Simulation summary

At the DFT (PBE) level, CdZrO3 [R3c] shows an atomic volume of 13.3 Å^3/atom.
At the DFT (PBE) level, TiWO$_5$ (titanium tungsten oxide) [Pmn2$_1$] (+1% biaxial (001) strain at constant perpendicular cell length) shows an energy relative to the unstrained structure of 2.349 meV per atom and a mean in-plane stress σ$_∥$ (positive = tensile) of 2.694 GPa.
At the DFT (PBE) level, MgGeN2 [P3m1] (remark: doubtful) shows a minimum first-shell distance around Ge of 1.786 Å and a longest Ge–neighbour distance in the first coordination sphere of 1.786 Å.
At the DFT (PBEsol) level, AuIn2Sn2 [Aea2] (+3% biaxial strain in the (001) plane) (remark: doubtful) shows a density of electronic states g(E) within roughly 0.2 eV on either side of the Fermi level of 0.484 states/eV per atom and an energy relative to the unstrained structure of 7.211 meV per atom.
At the DFT (r2SCAN) level, ordered Ge$_{0.5}$Si$_{0.5}$O$_2$ [P2$_1$/c] shows an a of 5.104 Å, a unit-cell parameter b of 4.309 Å, a lattice constant c of 5.104 Å, a D$_{calc}$ of 5.335 g/cm³, a mean nearest-neighbour (NN) spacing of 1.783 Å and a cell angle beta (conventional cell) of 114.0 degrees.
According to DFT (PBE), MgPt intermetallic [P2$_1$3] ((001) biaxial strain, ε = -1%) has a density of electronic states g(E) within roughly 0.2 eV on either side of the Fermi level of 0.405 states/eV per atom, an energy relative to the unstrained structure of 1.529 meV per atom and a mean in-plane stress σ$_∥$ (positive = tensile) of -1.522 GPa.
At the DFT (r2SCAN) level, tetrataenite (NiFe) (at 1.5 GPa) shows an atomic volume of 11.1 Å^3/atom. Experiment gives NiFe (P4/mmm) at ambient pressure a volume of 11.49 Å³/atom (diffraction).
At the PBEsol+SOC level, ordered Cd$_{0.5}$Zn$_{0.5}$O [P$\bar{4}$m2] shows an atomic volume of 13.8 Å^3/atom.
According to DFT-LDA, YPtIn intermetallic [P$\bar{6}$2m] has a ΔH$_f$ of -1.06 eV/atom.
According to MACE-MPA-0 (machine-learned potential), Y₄Pd₄AlBi intermetallic [P4/m, No. 83] (uniaxial strain ∥ [100]: +3%) has an energy relative to the unstrained structure of 2.992 meV per atom and a uniaxial stress σ (positive in tension) of 1.385 GPa.
At the PET-OMat-S+D3(BJ) (machine-learned potential) level, Si3As3N [P63/m] (+1.5% biaxial strain in the (0001) plane) shows an atomic volume of 20.5 Å^3/atom.
At the SevenNet-0 (machine-learned potential) level, LuYIn4Ga2 [Pmm2] shows a ΔH$_f$ of -0.42 eV/atom.
According to DFT (PBE), Ga$_2$AlP$_3$ (gallium aluminum phosphide) [I$\bar{4}$m2] has a B$_0$ of 78 GPa.
At the DFT (PBEsol) level, wurtzite GaAs [P63mc] (+2.4% biaxial strain in the (0001) plane) shows a calculated band gap E$_g$ of 0.00 eV. In the lab, unstrained GaAs (cubic, F-43m) shows a band gap of 1.4 eV (298 K).
According to MACE-MPA-0 (machine-learned potential), ordered Zn$_{0.5}$Hg$_{0.5}$S [R$\bar{3}$m] has an atomic volume of 19.3 Å^3/atom.
At the MACE-MPA-0+D3(BJ) (machine-learned potential) level, willemite-II silicon nitride shows an energy per atom referenced to the P31c structure of 85.64 meV per atom.